At the SCAN level, trigonal rubidium hexafluorostannate(IV) (space group No. 164) (remark: doubtful) shows a m_h* (harmonic average over directions) of 7.931 m₀.
At the LAK level, orthorhombic NiPtGeSi (space group No. 26) (remark: doubtful: it includes the strain energy of another functional's geometry) shows an E_f of -0.34 eV/atom.
At the PBE level, monoclinic Zn₂Pb₄SeTe₅ (space group No. 6) shows a shortest Zn–X distance (X in the first shell) of 2.588 Å and a largest Zn–ligand distance in the first coordination shell of 2.740 Å.
According to PBEsol, zincblende gallium monophosphide has an atomic volume of 20.1 Å3/atom. In experiments on it, the volume is 20.24 Å³/atom (diffraction).
According to PBE, tetragonal NiPtCoFe₅ (space group No. 123) (+0.8% uniaxial strain along [010]) has an electronic DOS in a window of about ±0.2 eV centered on the Fermi energy of 0.968 states/eV per atom, an electron spin polarization in an energy window around E_F of -48.38 % and a maximum spin magnetic moment on a single atom of 2.628 Bohr magnetons.
According to MEAM (force field), wurtzite aluminium nitride (+0.5% uniaxial strain along [1-100]) has a ΔE vs. the undeformed cell of 0.153 meV per atom and a σ (uniaxial, tension positive) of 0.941 GPa.
According to PBEsol, trigonal MoCrN₂ (space group No. 156) (P3m1 order with 12% unlike pairs) (remark: doubtful) has a calculated electronic band gap of 0.00 eV.
According to GW (G₀W₀@PBE), tetragonal yttrium orthotantalate (space group No. 115) has a calculated electronic band gap of 3.83 eV. When YTaO4 (phase not stated) is measured, the optical gap is 5.0 eV (luminescence excitation spectrum).
At the WC level, tetragonal Al₅CdCu₃Mn₃ (space group No. 99) shows an electronic DOS in a window of about ±0.4 eV centered on the Fermi energy of 0.473 states/eV per atom, an electron spin polarization in an energy window around E_F of -23.63 % and a maximum spin magnetic moment on a single atom of 2.604 Bohr magnetons.
According to r²SCAN, 8H-carborundum (+1.5% uniaxial strain along [11-20], other dimensions held) has a conduction-band effective mass of 0.38 m₀. When unstrained SiC (α, wurtzite, P63mc) is measured, the electron mass is 0.6 m_e.
At the PBE level, tetragonal AlIn₅P₆ (space group No. 115) shows an E_f of -0.29 eV/atom.
At the PBEsol level, orthorhombic Ni₅Pd₄Fe₂Mn (space group No. 25) shows an electronic DOS in a window of about ±0.4 eV centered on the Fermi energy of 0.776 states/eV per atom, an electron spin polarization in an energy window around E_F of -43.29 % and a maximum spin magnetic moment on a single atom of 3.667 Bohr magnetons.